Simulation summary

* Fe3Ge in Pm-3m, +1.6% biaxial strain in the (001) plane, other dimensions held: PBEsol density of states within about 0.2 eV of the Fermi energy 0.781 states/eV per atom, Fermi velocity averaged over the Fermi surface 2.453 10⁵ m/s, electron spin polarization in an energy window around EF -61.51 %, maximum local spin moment 2.214 μB, strain energy per atom 7.801 meV/atom, mean biaxial stress (tension positive) 6.533 GPa [measured: unstrained Fe3Ge (Pm-3m): ordered moment = 2.2 μB (for Fe, by magnetisation measurements)]
* rhombohedral MoB3 (molybdenum triboride) in R-3m, rhombohedral, (0001) in-plane biaxial strain of +0.8%: WC density of states within about 0.2 eV of the Fermi energy 0.119 states/eV per atom
* rhombohedral Au2Pd2SnSb in R3m, rhombohedral, at the lattice parameters of Au2In2SnSb: HSE06 density of states within about 0.2 eV of the Fermi energy 0.389 states/eV per atom
* monoclinic Co2Al5 in C2/m, monoclinic: HISS density of states within about 0.2 eV of the Fermi energy 0.210 states/eV per atom